Computed values

| Formula | Space group | Case | Theory | Remark | Result | experiment |
|---|---|---|---|---|---|---|
| GaLa₂Si₃ | Pmm2, no. 25 | cell parameters taken from Sr₂GaSi₃ | rev-vdW-DF2 | - | density of states within about 0.2 eV of the Fermi level 0.608 states/eV per atom | - |
| Mn₃Ca₂As₂O₂ | I-4m2, no. 119 | - | r2SCAN | - | density of states within about 0.2 eV of the Fermi level 0.272 states/eV per atom; spin polarisation near the Fermi level -19.67 %; largest spin moment on one atom 3.903 μB | - |
| ZnCu₃Sc₂ | P-3m1, no. 164 | - | SG4 | - | density of states within about 0.2 eV of the Fermi level 0.615 states/eV per atom | - |
| Sn₂Se₃ (tin sesquiselenide) | P-3m1, no. 164 | - | LDA | - | density of states within about 0.2 eV of the Fermi level 0.466 states/eV per atom | - |
| TiS (titanium(II) sulfide) | P6₃/mmc, no. 194 | uniaxially strained by -3.6% along [1-100], zero transverse strain | HSE06 | - | density of states within about 0.2 eV of the Fermi level 0.257 states/eV per atom; mean Fermi velocity 3.627 10⁵ m/s; energy relative to the unstrained cell 13.29 meV/atom; uniaxial stress, positive in tension -9.302 GPa | - |
| AgPd₃Hf₂ | P4mm, no. 99 | - | HSE06 | - | density of states within about 0.2 eV of the Fermi level 0.272 states/eV per atom; shear modulus (Hill average) 65.34 GPa; Young's modulus (Hill average) 172.0 GPa; elastic constant C11 215.1 GPa; elastic constant C12 142.8 GPa; elastic constant C13 109.9 GPa | - |
| Zn₂Ni₂LaMg | P-3m1, no. 164 | - | rSCAN | - | density of states within about 0.2 eV of the Fermi level 0.456 states/eV per atom | - |
| GaCo₃Sc₂ | R-3m, no. 166 | - | HSE06 | - | density of states within about 0.2 eV of the Fermi level 0.458 states/eV per atom | - |
| AlB2-type chromium diboride | P6/mmm, no. 191 | (11-20) biaxial strain, ε = +0.75% | LDA | - | density of states within about 0.2 eV of the Fermi level 0.854 states/eV per atom; mean Fermi velocity 2.631 10⁵ m/s; spin polarisation near the Fermi level 46.95 %; largest spin moment on one atom 0.842 μB | unstrained CrB2 (hexagonal C32 (AlB2-type), P6/mmm): ordered moment = 0.5 μB (single crystal, for Cr, neutron scattering) |
| Zr3S3Se2Te | Cm | - | rVV10 | - | density of states within about 0.2 eV of the Fermi level 0.125 states/eV per atom | - |
| Hg₃La₂Ba | P4/mmm, no. 123 | - | r²SCAN+D3(BJ) | - | density of states within about 0.2 eV of the Fermi level 0.931 states/eV per atom | - |
| SrAu2 | Fd-3m | - | PBEsol | - | density of states within about 0.2 eV of the Fermi level 0.661 states/eV per atom | - |
| Al₅PdY | P4/mmm, no. 123 | - | BLYP | - | density of states within about 0.2 eV of the Fermi level 0.342 states/eV per atom | - |
| ZnNiAuHf | F-43m, no. 216 | - | r2SCAN | - | density of states within about 0.2 eV of the Fermi level 0.571 states/eV per atom; mean Fermi velocity 5.443 10⁵ m/s | - |
| W₃MoTa | I4mm, no. 107 | - | HSE06 | - | density of states within about 0.2 eV of the Fermi level 0.244 states/eV per atom | - |
| RbHg4P2Bi | R-3m | - | r2SCAN | - | density of states within about 0.2 eV of the Fermi level 0.175 states/eV per atom | - |
| AlNb₂ | I4/mmm, no. 139 | - | HSEsol+SOC | - | density of states within about 0.2 eV of the Fermi level 0.846 states/eV per atom; mean Fermi velocity 3.210 10⁵ m/s | - |
| MoZrSe₃Te | P3m1, no. 156 | - | rVV10 | - | density of states within about 0.2 eV of the Fermi level 0.381 states/eV per atom; shear modulus (Hill average) 17.59 GPa; Young's modulus (Hill average) 46.30 GPa; elastic constant C11 111.4 GPa; elastic constant C12 47.35 GPa; elastic constant C13 13.48 GPa | - |
| AuTi₃ | P4/mmm, no. 123 | - | optB88-vdW | - | density of states within about 0.2 eV of the Fermi level 1.037 states/eV per atom; mean Fermi velocity 1.988 10⁵ m/s | - |
| Au₅Ca | F-43m, no. 216 | cell parameters taken from SrAu₅ | r²SCAN+rVV10 | doubtful | density of states within about 0.2 eV of the Fermi level 0.323 states/eV per atom | - |
| NiCoGe₄ | R-3m, no. 166 | external pressure of 5 GPa | r2SCAN | - | density of states within about 0.2 eV of the Fermi level 0.253 states/eV per atom | - |
| Al₄Cu₅Ta | P4/mmm, no. 123 | - | PBEsol | - | density of states within about 0.2 eV of the Fermi level 0.275 states/eV per atom | - |
| B2 PdMn | Pm-3m, no. 221 | (001) biaxial strain, ε = +1.2% | PBEsol | not the ground state | density of states within about 0.2 eV of the Fermi level 0.520 states/eV per atom; spin polarisation near the Fermi level -51.04 %; largest spin moment on one atom 3.955 μB; mean in-plane stress, positive in tension -1.214 GPa | unstrained PdMn (P4/mmm): ordered moment = 4.4 μB (for Mn, neutron diffraction) |
| InIr₂Zr | I4/mmm, no. 139 | - | BLYP | - | density of states within about 0.2 eV of the Fermi level 0.276 states/eV per atom; mean Fermi velocity 7.555 10⁵ m/s | - |
| RhVMo₂ | P4/mmm, no. 123 | cell parameters taken from Ta₂VRh | HSE06 | - | density of states within about 0.2 eV of the Fermi level 0.845 states/eV per atom; mean Fermi velocity 3.596 10⁵ m/s | - |
| Zn₂Au₂LaB | P4/mmm, no. 123 | - | LAK | - | density of states within about 0.2 eV of the Fermi level 0.604 states/eV per atom | - |
| RuYLa₂Ba | P4/mmm, no. 123 | - | HSE06 | - | density of states within about 0.2 eV of the Fermi level 0.828 states/eV per atom | - |
| ScGe₂ (scandium digermanide) | Cmcm, no. 63 | (001) biaxial strain, ε = -1% | HSE06 | - | density of states within about 0.2 eV of the Fermi level 0.311 states/eV per atom; energy relative to the unstrained cell 1.984 meV/atom; mean in-plane stress, positive in tension -1.790 GPa | - |
| Ni₂TaMg | Fm-3m, no. 225 | - | r2SCAN | - | density of states within about 0.2 eV of the Fermi level 0.819 states/eV per atom; mean Fermi velocity 3.406 10⁵ m/s; shear modulus (Hill average) 67.97 GPa; Young's modulus (Hill average) 179.9 GPa; elastic constant C11 233.2 GPa; elastic constant C12 138.6 GPa | - |
| CuGeP₂ | I-42d, no. 122 | - | HSE06 | - | density of states within about 0.2 eV of the Fermi level 0.432 states/eV per atom | - |
| GaNb | Cmcm, no. 63 | (010) biaxial strain, ε = -0.5% | rSCAN | doubtful: the average over energy may be far from the value at the Fermi level itself, and can even change the other way | density of states within about 0.2 eV of the Fermi level 0.244 states/eV per atom | - |
| TaYGe | P4/nmm, no. 129 | cell parameters taken from YZrGe | r2SCAN | - | density of states within about 0.2 eV of the Fermi level 0.935 states/eV per atom; Drude plasma energy (mean over directions) 2.912 eV; Drude plasma energy (in the basal plane) 3.272 eV; Drude plasma energy (along c) 2.007 eV; resistivity times mean free path, ρλ (mean over directions) 17.94 10⁻¹⁶ Ω m²; resistivity times mean free path, ρλ (in the basal plane) 14.35 10⁻¹⁶ Ω m² | - |